Calculations on Cu$_{2}$IrCoHf$_{2}$Sc$_{2}$ [P$\bar{4}$m2] (ε$_{biax}$ = +1.5% in the (100) plane) with PBEsol yield a volume of 16 Å³ per atom.
With LDA, we obtain for AlCu$_{2}$Rh$_{2}$Ti$_{3}$ [Pmm2] a density of states within about 0.2 eV of the Fermi level of 0.912 states/eV per atom.
Calculations on Ge$_{3}$H$_{10}$Cl$_{2}$N$_{2}$O$_{4}$ [P$\bar{1}$] with MACE-MPA-0+D3(BJ) (machine-learned potential) yield a bulk modulus of 21 GPa.
With PBEsol, we obtain for cerium monosilicide (CeSi) [Pnma] (+1.6% axial strain in the [010] direction) a lattice constant a of 8.030 Å, a lattice constant b of 3.896 Å, a lattice constant c of 5.730 Å, a density of 6.232 g/cm³, a mean distance to the nearest neighbour of 2.734 Å and a shortest distance from Ce to its first shell of neighbours of 2.997 Å. In experiments on CeSi (Pnma), a = 8.301, b = 3.966, c = 5.965 Å (295 K, neutron powder diffraction, on the paper's own axes). In experiments on unstrained CeSi (Pnma), the density is 5.67 g/cm³ (X-ray density).